At the PET-OMAD-S (machine-learned potential) level, Ga3As2Bi (I-4m2) shows a bulk elastic modulus of 55 GPa.

At the PBE level, CuGaSSe (Cc) (+0.75% biaxial strain parallel to (001)) shows a volume of 21.0 Å3/atom.

According to GFN1-xTB (tight binding), α-Si$_3$N$_4$ (-2.4% (10-10) biaxial strain, out-of-plane dimension fixed) has a strain-induced change in total energy of 19.15 meV atom⁻¹ and an average in-plane normal stress (+ tensile, − compressive) of -11.68 GPa.

According to SevenNet-l3i5+D3(BJ) (machine-learned potential), wurtzite CdTe (P63mc) (remark: without LO-TO splitting) has a highest optical phonon frequency at Γ of 145 1/cm. Measurements on CdTe (F-43m) find a highest zone-centre phonon of 141 cm⁻¹ (Raman scattering).

At the PET-OMat-S (machine-learned potential) level, NiFe (R-3m) shows an E − E(C2/m) of 11.98 meV atom⁻¹.

At the SevenNet-0 (machine-learned potential) level, CdSnO3 (R3c) shows a volume of 13.0 Å3/atom.

According to r²SCAN, Li2NaPb (Fm-3m) has a volume of 21.3 Å3/atom.

According to SCAN, ordered Ge$_{0.5}$Sn$_{2.5}$N$_4$ (F-43m) (+3% [001] uniaxial strain) has a volume of 12.8 Å3/atom.

According to PBE, YTi$_3$N$_4$ (Pm-3m) has a formation energy per atom of -1.51 eV per atom.

According to r²SCAN, MgHg$_2$N$_2$ (P-3m1) (remark: doubtful: it includes the strain energy of another functional's geometry) has a formation energy per atom of 0.55 eV per atom.

At the AM05 level, Cs$_2$CuGaCl$_6$ (Fm-3m) (remark: doubtful: it includes the strain energy of another functional's geometry) shows a formation energy per atom of -1.26 eV per atom.

According to PBEsol, ordered Ge$_{0.5}$Si$_{0.5}$O$_2$ (Cmmm) (+1.6% [100] uniaxial strain) has a maximum distance from Si to its first-shell neighbors of 1.833 angstrom and a mean lateral strain ε$_{lat}$ of -0.185 %.

At the GFN1-xTB (tight binding) level, ordered Si$_{0.5}$Ge$_{0.5}$ (Pm) (-2% [001] uniaxial strain) shows a lowest Γ-point phonon frequency excluding acoustic modes (imaginary reported as negative) of 54.58 1/cm.

At the GFN1-xTB (tight binding) level, ordered GaP$_{0.5}$As$_{0.5}$ (P3m1) shows a Voigt–Reuss–Hill shear modulus of 33.03 GPa, a modulus of elasticity (Hill average) of 84.31 GPa, a stiffness matrix element C11 of 113.0 GPa, a stiffness matrix element C12 of 42.65 GPa, a stiffness matrix element C13 of 33.83 GPa and a stiffness matrix element C33 of 118.2 GPa.

According to PW91, a nanosheet of HfBiCl (biaxial in-plane strain ε = +1%) has an electronic density of states near the Fermi level (within about 0.2 eV) of 0.597 states/eV per atom, a strain-induced change in total energy of 1.521 meV atom⁻¹ and a mean in-plane 2D stress (positive = tensile) of 0.984 N/m.

At the PBE0@PBE level, In$_3$Ga$_2$Al$_3$P$_8$ (Cm) (-1.5% biaxial strain parallel to (001)) shows a calculated E$_g$^dir of 2.767 eV.

At the MACE-MPA-0 (machine-learned potential) level, FeMnPtNi (Pmmm) (+3% biaxial strain in the (001) plane, other dimensions held) shows a strain-induced change in total energy of 25.58 meV atom⁻¹ and an average in-plane normal stress (+ tensile, − compressive) of 9.778 GPa.

According to PBEsol, hexagonal La$_2$O$_3$ (P-3m1) (+1.5% [1-100] uniaxial strain) has a strain-induced change in total energy of 0.956 meV atom⁻¹ and a σ$_{uniaxial}$ (tensile > 0) of 1.342 GPa.

At the PBEsol level, defect chalcopyrite HgGa$_2$Se$_4$ (I-4) (-1% biaxial strain parallel to (110)) shows a calculated E$_{gap}$ of 0.91 eV. Experimentally, unstrained HgGa2Se4 (I-4) has a band gap of 1.95 eV (300 K, unpolarized, optical absorption).

According to r²SCAN, Ga3PAs2 (Cc) (+0.75% biaxial strain in the (010) plane) has a calculated E$_{gap}$ of 1.26 eV.

According to PET-OMat-S (machine-learned potential), Ba2TiSnO6 (Amm2) (+2.4% uniaxial strain along [100], other dimensions held) has a strain-induced change in total energy of 5.877 meV atom⁻¹ and a σ$_{uniaxial}$ (tensile > 0) of 5.296 GPa.

At the PET-OMat-S (machine-learned potential) level, NaLaSbI (P4/mmm) (remark: without LO-TO splitting) shows a highest optical phonon frequency at Γ of 119 1/cm.

At the PBE level, ordered Sn$_{0.125}$Ge$_{0.125}$Si$_{0.75}$ (R3m) (remark: without LO-TO splitting) shows a highest optical phonon frequency at Γ of 464 1/cm.

According to r²SCAN, a sheet of InGaS2 (on the lattice of InGaSe2) has a lowest Γ-point phonon frequency excluding acoustic modes (imaginary reported as negative) of 58.02 1/cm.